Computed values

PBE+U run on Cu2ScAlO4 [P-3m1] finished: effective mass of electrons = 0.50 m_e
PBE run on ZrP2S6 [Fdd2] finished: effective mass of electrons = 1.62 m_e
PBEsol run on Pt3Cd3Sn2 [Pm], uniaxial [001] strain of +3%, laterally clamped finished: computed energy gap = 0.00 eV
PBEsol run on Cd3Hg3S5Se [P3m1], biaxially strained by -3% in the (0001) plane finished: energy difference ΔE with respect to the unstrained lattice = 14.02 meV/atom, ⟨σ∥⟩ (tension positive) = -2.790 GPa
r2SCAN run on SnHfSi2O8 [Imm2], biaxially strained by +1.6% in the (001) plane finished: effective mass of electrons = 0.35 m_e
PBE+D4 run on Si2P2O [Cmc21], biaxially strained by +1% in the (001) plane finished: V/N = 17.8 Å³ per atom
MACE-MPA-0 (machine-learned potential) run on Sr2RuNbO6 [P4/mmm], +2% uniaxial strain parallel to [110] finished: V/N = 13.4 Å³ per atom
HSE06 run on NbZrVN3 [Fmm2] finished: highest spin magnetic moment among all atomic sites = 1.729 μB
PBEsol run on ordered Si1.5Ge0.5C [Imm2], under biaxial strain of -4.5% in the (001) plane, other dimensions fixed finished: computed energy gap = 0.00 eV
HSE06@PBE run on InI3O9 [P63] finished: computed smallest direct gap = 4.821 eV
PBE run on ZrPbSi2O8 [Pmmm], external pressure of 5 GPa finished: cell parameter a = 3.004 Å, length of lattice vector b = 6.517 Å, c = 6.645 Å, mass density = 6.161 g/cm³, mean nearest-neighbor separation = 1.899 Å, distance from lead to the closest atom in its first coordination shell = 2.028 Å
GFN1-xTB (tight binding) run on wurtzite InAs [P63mc] finished: V/N = 28.1 Å³ per atom; vs lab value: InAs (F-43m): volume 27.79 Å³/atom (diffraction)
PBE run on nickel selenide (NiSe) [Fm-3m], under biaxial strain of +1.5% in the (001) plane, other dimensions fixed finished: DOS within ~0.2 eV of EF = 0.813 states/eV per atom, average electron speed at the Fermi level = 6.495 10⁵ m/s, energy difference ΔE with respect to the unstrained lattice = 6.018 meV/atom, ⟨σ∥⟩ (tension positive) = 3.676 GPa
LAK run on pyrochlore yttrium pyrogermanate, uniaxial [111] strain of +2.4%, laterally clamped finished: effective mass of electrons = 0.34 m_e
PBE run on B2 MgSc [Pm-3m] finished: ΘD (elastic) = 400.5 K
PBEsol run on SrLaFeTiO6 [F-43m] finished: magnetization M = 0.10 μB per atom
vdW-DF-cx run on layered lithium cobalt oxide, +1% uniaxial strain parallel to [0001] finished: computed smallest direct gap = 0.925 eV
rev-vdW-DF2 run on TiSnS2Se2 [P3m1] finished: ΔEf = -0.83 eV/atom
PBEsol run on ScInGaAlO6 [R3], under biaxial strain of +3% in the (0001) plane, other dimensions fixed finished: computed energy gap = 2.60 eV
PBE+D3(BJ) run on ordered SnS1.5Se0.5 [P3m1], under +1.5% shear between [11-20] and [1-100] finished: mean nearest-neighbor separation = 2.602 Å, distance from selenium to the closest atom in its first coordination shell = 2.685 Å, maximum distance from Se to its first-shell neighbors = 2.699 Å
LDA run on B2 cobalt monosilicide finished: V/N = 10.2 Å³ per atom
LAK run on silica (SiO2) [Pna21], uniaxial [001] strain of +1.6%, laterally clamped finished: computed energy gap = 5.96 eV; vs lab value: unstrained SiO2 (phase not stated): band gap 9.0 eV (indirect)
PBE run on ScRuP [P-62m], biaxially strained by +1% in the (0001) plane finished: V/N = 15.2 Å³ per atom
optB88-vdW run on zinc indium sulfide (ZnIn2S4) [P63mc], -2% uniaxial strain parallel to [1-100] finished: V/N = 23.7 Å³ per atom; vs lab value: unstrained ZnIn2S4 (P63mc): volume 22.63 Å³/atom (diffraction)